Calculated properties

Task: estimate the DFT (PBEsol) result for TaTe<sub>4</sub> in P4/mcc.
Answer: calculated density 8.053 g cm⁻³, mean nearest-neighbour (NN) spacing 2.861 Å, lattice parameter a 6.488 Å, c-axis lattice parameter 6.773 Å and mean bond length at the Ta site for 8-fold coordination 2.861 Å
In the lab, TaTe4 (P4/mcc) shows a = 6.51, c = 6.81 Å (powder X-ray diffraction).

Q: What does DFT (PBEsol) give for GeSb<sub>2</sub>S<sub>2</sub>Te<sub>2</sub> in R3m?
A: The hole conductivity effective mass (directional harmonic mean) is 0.339 mₑ.

Q: What does DFT-LDA give for the (11-20) surface of AuCu2 in P-3m1 (6.8 Å film)?
A: The electron work function is 5.04 eV.

Q: What does DFT (PBE) give for neutral Vac<sub>N</sub> in B<sub>2</sub>NP in R3m (28-atom cell, from the pure elements) (remark: doubtful: it includes the strain energy of another functional's geometry)?
A: The defect formation energy is 1.96 eV.

Q: What does PET-OMAD-S+D3(BJ) (machine-learned potential) give for Bi<sub>2</sub>InSb<sub>3</sub>Te<sub>9</sub> in Cm?
A: The formation energy is -0.18 eV atom⁻¹.

Task: estimate the DFT (PBE) result for neutral Ga<sub>i</sub> in Pt<sub>2</sub>In<sub>3</sub>Ga in P-4m2 (24-atom cell).
Answer: density of electronic states g(E) within roughly 0.4 eV on either side of the Fermi level 0.395 states/eV per atom

Task: estimate the DFT (PBE) result for In2GaSc3N6 in P31m.
Answer: m<sub>e</sub>* 0.20 mₑ

Task: estimate the DFT (PBEsol) result for WMoSi<sub>4</sub> in Cmmm (remark: doubtful).
Answer: density of electronic states g(E) within roughly 0.2 eV on either side of the Fermi level 0.088 states/eV per atom

Task: estimate the DFT (PBE) result for SiO2 in P1.
Answer: lattice parameter a 4.962 Å, cell length b 7.146 Å and c-axis lattice parameter 7.146 Å

Q: What does revPBE give for Na<sub>2</sub>BrF in P4/mmm?
A: The m<sub>e</sub>* is 0.44 mₑ.

Q: What does DFT (PBE) give for P<sub>Se</sub> in a sheet of SiSSe (1 in 12) (remark: doubtful: it includes the strain energy of another functional's geometry)?
A: The ΔE<sub>sub</sub> is 1.61 eV.

Task: estimate the DFT-LDA result for Ba2As2Se5 in P21.
Answer: calculated max. energy gap near E<sub>F</sub> 0.951 eV and calculated energy separation between the highest filled and lowest empty states 0.951 eV
Experiment gives Ba2As2Se5 (P21) a band gap of 1.45 eV (monoclinic Ba2As2Se5 type, powder, diffuse reflectance).

Q: What does HSE03 give for a freestanding sheet of GaNbS<sub>2</sub>Se<sub>2</sub> in Pm (2 layers) (remark: doubtful)?
A: The ionisation energy is 5.55 eV.

Task: estimate the PBE+D3(BJ) result for the (11-20) surface of rhombohedral Al4C3 in R-3m (6.7 Å film).
Answer: EA 3.20 eV

Q: What does DFT (PBE) give for the (10-10) surface plane of D019 Mg<sub>3</sub>Cd (10.9 Å film)?
A: The density of electronic states g(E) within roughly 0.2 eV on either side of the Fermi level is 0.347 states/eV per atom.

Q: What does PBE+D3(BJ) give for a freestanding sheet of SnSSe in P6<sub>3</sub>mc (1 layer) (remark: doubtful)?
A: The EA is 5.36 eV.

Task: estimate the PW91 result for the (110) surface plane of TaTiRu<sub>2</sub> in P4/mmm (4.3 Å film) (remark: doubtful: it includes the strain energy of another functional's geometry).
Answer: surface energy σ 2.12 J/m²

Task: estimate the DFT (PBE) result for YTiO<sub>3</sub> in R3c.
Answer: formation energy -3.17 eV atom⁻¹

Q: What does r2SCAN meta-GGA give for a sheet of AlB3N4 (remark: doubtful: the cell and its end members may not have kept one structure)?
A: The mixing energy relative to isostructural BN and AlN sheets is 271.4 meV atom⁻¹.

Q: What does MACE-MPA-0 (machine-learned potential) give for rhombohedral Pr2TiAlO6 in R-3, rhombohedral?
A: The aggregate shear-wave velocity V<sub>S</sub> is 2.110 km s⁻¹ and the Debye temperature from elastic constants is 314.9 K.

Task: estimate the r²SCAN+D3(BJ) result for a freestanding sheet of Bi<sub>2</sub>Te<sub>3</sub> in R-3m (1 layer).
Answer: ionisation energy 5.58 eV
As measured, Bi2Te3 (R-3m) has an ionisation energy of 5.3 eV (photoemission threshold).

Q: What does DFT (PBEsol) give for a (100) slab of TaMoGe2Si2 in C2/m, #12 (4.1 Å film)?
A: The calculated band gap is 0.00 eV.

Task: estimate the r2SCAN meta-GGA result for KPd<sub>2</sub>O<sub>3</sub> in R-3m.
Answer: calculated max. energy gap near E<sub>F</sub> 0.568 eV and calculated energy separation between the highest filled and lowest empty states 0.568 eV

Task: estimate the PBE+D3(BJ) result for the (010) surface plane of AuCuIn<sub>2</sub>O<sub>4</sub> in C2/m (8.3 Å film).
Answer: ionisation energy 4.50 eV

Q: What does rev-vdW-DF2 give for neutral Te<sub>Nb</sub> (next to 3 Se and 3 Te) in Nb<sub>2</sub>W<sub>2</sub>Se<sub>5</sub>Te<sub>3</sub> in P3m1 (36-atom cell)?
A: The density of electronic states g(E) within roughly 0.4 eV on either side of the Fermi level is 0.362 states/eV per atom.

Task: estimate the PET-OMat-S (machine-learned potential) result for a neutral Mn-on-Ga antisite in Heusler Co2MnGa in Fm-3m (32-atom cell, from the pure elements).
Answer: defect formation energy 0.97 eV

Q: What does DFT (PBE) give for Ag<sub>2</sub>CuAl<sub>2</sub> in C2/m?
A: The average volume per atom is 15.6 Å^3/atom.

Q: What does PBE+D3 give for Cs2SnGeBr3Cl3 in Pmmm?
A: The average volume per atom is 34.9 Å^3/atom.

Task: estimate the DFT (PBE) result for neutral Vac<sub>Sn</sub> (site 5 of 5) in Sn<sub>5</sub>Si<sub>7</sub> in P3m1 (36-atom cell) (remark: doubtful).
Answer: total magnetic moment per cell 0.225 μ_B and max. atomic spin moment m<sub>s</sub> 0.013 μ_B

Task: estimate the DFT (PBE) result for the (100) surface of PdNiSi2 in Pmn21 (3.4 Å film).
Answer: electron work function 4.67 eV

Q: What does DFT (PBE) give for ReWS2Se2 in P-6m2?
A: The density of electronic states g(E) within roughly 0.4 eV on either side of the Fermi level is 0.372 states/eV per atom.

Q: What does PBEsol+D3 give for the (0001) surface plane of Te-I (11.9 Å film)?
A: The EA is 5.01 eV.
As measured, Te (P3121) has an electron affinity of 4.6 eV.